{"compound": "HgInNaK", "space_group": "#129", "system": "on the lattice of SrNaInHg", "method": "DFT (PBE)", "density of states within about 0.2 eV of the Fermi level [states/eV per atom]": 0.643}
{"compound": "Be4Se3S", "space_group": "#215", "method": "PET-OMat-S (machine-learned potential)", "lowest optical phonon at the zone centre (negative if imaginary) [cm⁻¹]": 142.4}
{"compound": "Mo4Se5Te3", "space_group": "P3m1", "method": "PBE+D3(BJ)", "hole mass (harmonic mean over directions) [m_e]": 1.089}
{"compound": "InSb (indium antimonide)", "method": "DFT (PBE)", "density [g/cm³]": 5.378, "mean distance to the nearest neighbour [Å]": 2.873, "lattice constant a [Å]": 6.636, "mean distance from the In site to its 4 nearest neighbours [Å]": 2.873, "experiment": "density 5.7751 g/cm³ (zincblende, 300 K), a = 6.48 Å (300 K)"}
{"compound": "WSe3 (tungsten triselenide)", "space_group": "#113", "method": "DFT (r2SCAN)", "hole mass (harmonic mean over directions) [m_e]": 1.079}
{"compound": "SnSSe", "system": "two-dimensional structure, +3% biaxial strain in its plane", "method": "PBE+SOC", "hole mass (harmonic mean over directions) [m_e]": 0.374}
{"compound": "Sc2AlN3", "space_group": "#71", "method": "DFT (PBE)", "formation energy [eV per atom]": -1.58}
{"compound": "Fe3Bi3S8", "space_group": "#166", "method": "r2SCAN+rVV10", "density of states within about 0.4 eV of the Fermi level [states/eV per atom]": 0.440, "spin polarisation near the Fermi level [%]": -87.24, "largest spin moment on one atom [μB]": 3.614}
{"compound": "β-Si3N4", "space_group": "P63/m", "system": "started as P63", "method": "PBE+D3(BJ)", "volume [Å³ per atom]": 10.5, "experiment": "volume 10.42 Å³/atom (diffraction)"}
{"compound": "chalcopyrite beryllium silicon nitride", "space_group": "#122", "method": "DFT (PBEsol)", "theoretical smallest direct gap [eV]": 3.420}
{"compound": "hexagonal zinc telluride", "space_group": "#186", "system": "-3% uniaxial strain along [0001], other dimensions held", "method": "PET-OMat-S+D3(BJ) (machine-learned potential)", "energy relative to the unstrained cell [meV/atom]": 8.496, "uniaxial stress, positive in tension [GPa]": -3.269}
{"compound": "bayerite H3AlO3", "method": "PBEsol+D3(BJ)", "theoretical smallest direct gap [eV]": 5.484}
{"compound": "MgK2H4", "space_group": "#139", "system": "+2.4% biaxial strain in the (001) plane", "method": "SevenNet-0 (machine-learned potential)", "volume [Å³ per atom]": 16.4, "experiment": "unstrained MgK2H4 (I4/mmm): volume 15.82 Å³/atom (diffraction)"}
{"compound": "As2Se5 (arsenic pentaselenide)", "space_group": "#43", "method": "rev-vdW-DF2", "remark": "doubtful: it relaxed to a cell whose proportions differ from the given one's by over 8%", "formation energy [eV per atom]": 0.02}
{"compound": "α-quartz silica", "space_group": "#152", "system": "-1% biaxial strain in the (0001) plane", "method": "HSE06@PBE", "theoretical smallest direct gap [eV]": 8.030, "experiment": "unstrained SiO2 (P42/mnm): optical gap 8.75 eV (single crystal, 290 K, optical absorption threshold)"}
{"compound": "rock-salt PbSe", "space_group": "Fm-3m", "system": "+1% biaxial strain in the (111) plane", "method": "PET-OMAD-S (machine-learned potential)", "volume [Å³ per atom]": 28.6, "experiment": "unstrained PbSe (Fm-3m): volume 28.71 Å³/atom (diffraction)"}
{"compound": "TiZrSr2O6", "space_group": "#123", "method": "DFT (PBEsol)", "volume [Å³ per atom]": 12.9}
{"compound": "CdNiPCl", "space_group": "I-4m2", "method": "DFT (PBE)", "theoretical band gap [eV]": 0.00}
{"compound": "Al3GaZn6O12", "space_group": "#8", "system": "+2% biaxial strain in the (001) plane", "method": "SevenNet-l3i5 (machine-learned potential)", "energy relative to the unstrained cell [meV/atom]": 5.844, "mean in-plane stress, positive in tension [GPa]": 4.245}
{"compound": "IrTi5Hf2Si8", "space_group": "#6", "system": "+2.4% biaxial strain in the (010) plane", "method": "DFT (r2SCAN)", "density of states within about 0.4 eV of the Fermi level [states/eV per atom]": 0.466, "energy relative to the unstrained cell [meV/atom]": 13.85, "mean in-plane stress, positive in tension [GPa]": 5.885}
{"compound": "InScN2", "space_group": "Cm", "system": "on the lattice of InGaN2", "method": "PBEsol0", "theoretical band gap [eV]": 3.70}
{"compound": "Ni2LaSi2", "space_group": "#139", "method": "rev-vdW-DF2", "volume [Å³ per atom]": 16.2}
{"compound": "HfSSe", "space_group": "#164", "method": "rev-vdW-DF2", "remark": "without LO-TO splitting", "highest zone-center phonon [cm⁻¹]": 313}
{"compound": "VTaSe5", "space_group": "#6", "method": "DFT (PBE)", "remark": "doubtful: it relaxed to a cell whose proportions differ from the given one's by over 8%", "formation energy [eV per atom]": -0.44}
{"compound": "GaInAs2", "space_group": "#156", "method": "DFT (PBEsol)", "lattice constant a [Å]": 4.139, "lattice constant c [Å]": 20.54, "density [g/cm³]": 5.465, "mean distance to the nearest neighbour [Å]": 2.510, "shortest distance from Ga to another atom [Å]": 2.455}
{"compound": "VTaSiGe", "space_group": "Pmm2", "system": "at 16 GPa", "method": "DFT (PBE)", "theoretical band gap [eV]": 0.00}
{"compound": "InN (indium nitride)", "space_group": "#225", "system": "on the lattice of YN", "method": "WC", "bulk modulus [GPa]": 88, "experiment": "unstrained InN (rocksalt, Fm-3m): bulk modulus 170 GPa"}
{"compound": "Te", "space_group": "Pm-3m", "system": "-3% uniaxial strain along [110], other dimensions held", "method": "DFT (r2SCAN)", "remark": "doubtful", "energy relative to the unstrained cell [meV/atom]": 7.630}
{"compound": "Bi4MnHfCa2", "space_group": "#115", "method": "SevenNet-0 (machine-learned potential)", "elastic constant C44 [GPa]": 10.88}
{"compound": "HgCd3STe3", "space_group": "#46", "method": "MACE-MPA-0 (machine-learned potential)", "volume [Å³ per atom]": 33.9}
{"compound": "Al2Ni", "space_group": "#164", "system": "-2.4% uniaxial strain along [0001], other dimensions held", "method": "DFT (PBEsol)", "remark": "without LO-TO splitting", "highest zone-center phonon [cm⁻¹]": 389}
{"compound": "cubic perovskite lanthanum scandate", "space_group": "#221", "method": "DFT (PBE)", "energy relative to the I4/mcm structure [meV/atom]": 147.1}